We ran vdW-DF-cx on wurtzite SiGe (ε<sub>biax</sub> = +3.6% in the (0001) plane, all other strains zero) and found that its lowest optical phonon at the zone centre (negative if imaginary) is 67.07 cm⁻¹. We ran PBEsol on NiPt<sub>2</sub>ZrSi<sub>4</sub> (Pm) ([001] axis strained uniaxially by -1.2%) and found that its longest distance from Zr to its first shell of neighbours is 2.996 Å and its mean transverse strain is 0.524 %. We ran PBE on GeScGaTe<sub>4</sub> (I-4m2) and found that its density is 5.680 g/cm³, its mean distance to the nearest neighbour is 2.916 Å, its lattice constant a is 5.832 Å, its lattice constant c is 11.99 Å and its mean distance from the Ga site to its 6 nearest neighbours is 2.951 Å. We ran PBE+D3(BJ) on WMoS<sub>2</sub>Se<sub>2</sub> (P-6m2) (+1.5% isotropic strain within the (0001) plane) and found that its lattice constant a is 3.259 Å, its lattice constant c is 12.39 Å, its density is 7.314 g/cm³, its mean distance to the nearest neighbour is 2.477 Å, its shortest distance from Mo to its first shell of neighbours is 2.524 Å and its longest distance from Mo to its first shell of neighbours is 2.524 Å. We ran PBEsol on HgBeS2 (P63mc) and found that its volume is 19 Å³/atom. We ran r2SCAN on TaN (P63/mmc) (remark: without LO-TO splitting) and found that its top optical phonon is 681 cm-1. When TiNbRu2 (Fm-3m) (at 10 GPa) is calculated with PBEsol (remark: without LO-TO splitting), the top optical phonon is 231 cm-1. We ran PBEsol on Pb3Nb2O8 (C2) and found that its hole mass (harmonic mean over directions) is 1.157 m_e. When c-hafnium oxide is calculated with LDA, the mean electron mass is 0.79 m_e. When AlGa<sub>4</sub>InSb<sub>6</sub> (P3m1) is calculated with r2SCAN, the volume is 30 Å³/atom. When Pb<sub>2</sub>NaCsBr<sub>6</sub> (P4/mmm) is calculated with PET-OMAD-S (machine-learned potential), the energy of formation is -1.2 eV/atom. We ran rev-vdW-DF2 on Mn<sub>2</sub>PBr (R3m) (remark: doubtful) and found that its density of states within about 0.2 eV of the Fermi level is 0.541 states/eV per atom and its spin polarisation near the Fermi level is -23.19 %. We ran PBEsol on Ge3Sn2Te5 (C2/m) and found that its density is 6.515 g/cm³, its mean distance to the nearest neighbour is 2.965 Å, its lattice constant a is 13.53 Å, its lattice constant b is 6.069 Å, its lattice constant c is 9.573 Å and its β of the conventional cell is 134.8 °. When Cd<sub>4</sub>Mg<sub>2</sub>Se<sub>3</sub>Te<sub>3</sub> (P3m1) is calculated with HSE03, the theoretical band gap is 1.2 eV. When Li<sub>6</sub>SiWTe<sub>8</sub> (P-42m) (+1.6% isotropic strain within the (001) plane) is calculated with PET-MAD-S 1.6 (machine-learned potential), the energy relative to the unstrained cell is 0.969 meV/atom and the mean in-plane stress, positive in tension is 0.269 GPa. We ran PBE+D3(BJ) on Ti<sub>2</sub>CS<sub>2</sub> (I4/mmm) (under an applied pressure of 8 GPa) and found that its volume is 15 Å³/atom. When vacancy-ordered double perovskite cesium hexachlorotungstate(IV) is calculated with r2SCAN, the volume is 30 Å³/atom. Experiment gives Cs2WCl6 (Fm-3m) a volume of 29.87 Å³/atom (293 K, diffraction). When hafnium silicate (HfSiO<sub>4</sub>) (F-43m) (+1% isotropic strain within the (001) plane) is calculated with SevenNet-l3i5 (machine-learned potential), the volume is 23 Å³/atom. Measurements on unstrained HfSiO4 (I41/amd) find a volume of 10.73 Å³/atom (diffraction). When PbCsCl<sub>2</sub>Br perovskite (P4/mmm) is calculated with SevenNet-l3i5 (machine-learned potential), the shear modulus (Hill average) is 8.24 GPa, the Young's modulus (Hill average) is 21.66 GPa, the elastic constant C11 is 44.54 GPa, the elastic constant C12 is 7.16 GPa, the elastic constant C13 is 6.98 GPa and the elastic constant C33 is 43.55 GPa. We ran PBEsol on Hf2ZrNb2N5 (Immm) (+2.25% biaxial strain in the (001) plane, other dimensions held) and found that its energy relative to the unstrained cell is 22.88 meV/atom and its mean in-plane stress, positive in tension is 14.09 GPa. We ran HSE06@PBE on an ultrathin sheet of As<sub>4</sub>P<sub>3</sub>Br<sub>3</sub> (ε = +2.4% along the shortest lattice translation, zero transverse strain) and found that its theoretical band gap is 1.3 eV. When VTaLiNaO<sub>6</sub> (R3) (-2.4% isotropic strain within the (11-20) plane) is calculated with LDA, the volume is 10 Å³/atom. When Sb<sub>3</sub>Ga<sub>2</sub>P<sub>3</sub>As<sub>2</sub> (R3m) is calculated with PBEsol, the density is 4.661 g/cm³, the mean distance to the nearest neighbour is 2.491 Å, the lattice constant a is 3.862 Å, the lattice constant c is 61.84 Å and the mean distance from the Sb site to its 4 nearest neighbours is 2.816 Å. When defect chalcopyrite cadmium gallium telluride (ε<sub>biax</sub> = +3.6% in the (001) plane, all other strains zero) is calculated with PBEsol, the mean distance to the nearest neighbour is 2.688 Å, the shortest distance from Ga to its first shell of neighbours is 2.660 Å and the longest distance from Ga to its first shell of neighbours is 2.664 Å.